DFT results

formula, symmetry, case, theory, remark, result, experiment
Cs2TlRhF6, Fm-3m, -, r2SCAN meta-GGA, -, median photon energy hν for optical transitions 8.483 eV, -
LiBaBiICl5, P1, -, DFT (PBEsol), -, E_form -1.65 eV/atom, -
tetrafluorosilane, C2/c, "(001) biaxial strain, ε = -1%", r2SCAN+D3(BJ), -, computed band gap 8.91 eV, -
CuInSi2O6, R3, -, SCAN+rVV10, doubtful: it includes the strain energy of another functional's geometry, E_form -2.26 eV/atom, -
Mg3InHf4Co6, Pm, -, DFT-LDA, doubtful: it includes the strain energy of another functional's geometry, E_form -0.15 eV/atom, -
Pb4SnS3Se2, I4/mmm, [110] axis strained uniaxially by -2%, r2SCAN meta-GGA, -, "ΔE vs. the undeformed cell 5.035 meV/atom; uniaxial stress (+ tensile, − compressive) -2.999 GPa", -
ordered ScNi2Si0.5Ge0.5C, Amm2, -, r2SCAN+rVV10, -, atomic volume 12.4 Å3/atom, -
MoIrCo5Al, Amm2, "-1.5% (100) biaxial strain, out-of-plane dimension fixed", DFT (PBEsol), "doubtful: the average over energy may be far from the value at the Fermi level itself, and can even change the other way", mean density of states in a window of roughly ±0.2 eV centred on EF 1.161 states/eV per atom, -
Mg4TaAg5, P4/mmm, -, DFT-LDA, -, mean density of states in a window of roughly ±0.2 eV centred on EF 0.399 states/eV per atom, -
FeCo5Cd2, I4/mmm, -, MACE-MPA-0 (machine-learned potential), -, atomic volume 13.5 Å3/atom, -
RhNi3Cu4, I4/mmm, -, r2SCAN meta-GGA, doubtful, lowest zone-center optical phonon frequency (negative if imaginary) 125.7 cm⁻¹, -
Au8Sn3, C2/m, -, DFT (PBEsol), without LO-TO splitting, highest-frequency Γ mode without LO–TO splitting 154 cm⁻¹, -
PdPt4, C2/m, [010] axis strained uniaxially by +0.5%, DFT (PBEsol), -, "mean density of states in a window of roughly ±0.2 eV centred on EF 1.832 states/eV per atom; ΔE vs. the undeformed cell 0.237 meV/atom; uniaxial stress (+ tensile, − compressive) 0.891 GPa", -
Ti3C2Si MAX phase, -, under +1.5% shear between [11-20] and [0001], TASK, -, mean density of states in a window of roughly ±0.4 eV centred on EF 0.289 states/eV per atom, -
Ti3Mn5Co3Zn, P3m1, -, DFT (PBEsol), -, magnetization M 0.19 μB per atom, -
VCu8, I4/mmm, cell parameters taken from VRh8, PBEsol+DMFT, -, max. long-lived d moment (PM state) 3.125 Bohr magnetons; highest instantaneous on-site magnetic moment of the d electrons 3.353 Bohr magnetons, -
SnHg2Zn3S6, C2, -, r2SCAN meta-GGA, -, mean density of states in a window of roughly ±0.4 eV centred on EF 0.126 states/eV per atom, -
Ru7Ni3, P-6m2, -, DFT (PBEsol), -, D_calc 11.64 g cm⁻³; ⟨dNN⟩ 2.559 angstrom; unit-cell edge length a 2.660 angstrom; unit-cell edge length c 20.58 angstrom; Ni-site bond length averaged over the 12 nearest neighbours 2.608 angstrom, -
C18H10F6, P-1, -, r2SCAN+D3(BJ), -, atomic volume 10.0 Å3/atom, "volume 10.45 Å³/atom (183 K, diffraction)"
K2BaCd2Se4, C2/m, -, MGGAC, doubtful, directionally averaged hole effective mass (harmonic mean) 0.978 m0, -
CoFe, Cmme, -, EAM (force field), -, atomic volume 11.4 Å3/atom, CoFe (Pm-3m): volume 11.66 Å³/atom (diffraction)
Mg4Pd3Au, R-3m, -, PET-MAD-S 1.6 (machine-learned potential), -, B0 90 GPa, -
CuCrTe2, R-3m, under 8 GPa, DFT (PBEsol), -, atomic volume 20.8 Å3/atom, -
iron(II) pyrophosphate, P21/c, -, HSE06 hybrid DFT, -, computed band gap 3.99 eV, -
Ba3Ti2O7, Imm2, -, DFT (PBEsol), -, D_calc 6.075 g cm⁻³; ⟨dNN⟩ 2.138 angstrom; unit-cell edge length a 3.981 angstrom; lattice constant b 21.18 angstrom; unit-cell edge length c 4.017 angstrom; average distance from the Ba site to the atoms in its nearest-neighbour shell 2.772 angstrom, -
DyAgCu4, F-43m, -, HSE06 hybrid DFT, "doubtful: the cells may be in different spin or electronic states, so their differences needn't come from the stated change", mean density of states in a window of roughly ±0.2 eV centred on EF 0.635 states/eV per atom; spin polarization near EF -23.48 %; largest on-site spin moment 4.569 Bohr magnetons, -
Au2In2Sb, P3m1, -, WC, doubtful: it includes the strain energy of another functional's geometry, E_form -0.03 eV/atom, -
RhAlCu2, Pmm2, "(001) biaxial strain, ε = -2%", r2SCAN meta-GGA, -, mean density of states in a window of roughly ±0.2 eV centred on EF 0.381 states/eV per atom; ΔE vs. the undeformed cell 9.554 meV/atom; mean in-plane stress σ∥ (positive = tensile) -5.941 GPa, -
In2Ga5P7, R3m, [0001] axis strained uniaxially by +3%, DFT (PBEsol), -, atomic volume 21.9 Å3/atom, -
Ag2VPO6, C2/m, "(100) biaxial strain, ε = +1%", r2SCAN meta-GGA, doubtful, average electron effective mass 4.09 m0, -
FeCo2Pb, Fm-3m, cell parameters taken from FeCo2Ga, r2SCAN+SOC, -, mean density of states in a window of roughly ±0.2 eV centred on EF 0.677 states/eV per atom; largest on-site spin moment 3.020 Bohr magnetons; largest single-atom μ_orb (magnitude) 0.053 Bohr magnetons, -
Ta2Zn, Fmmm, -, DFT (PBEsol), -, mean density of states in a window of roughly ±0.2 eV centred on EF 0.789 states/eV per atom; mean Fermi speed 4.536 10⁵ m/s; polycrystalline shear modulus in the Voigt-Reuss-Hill approximation 64.41 GPa; E_VRH 171.9 GPa; Poisson's ratio from the Hill-averaged bulk and shear moduli 0.334; longitudinal acoustic velocity (polycrystalline average) 4.248 km/s, -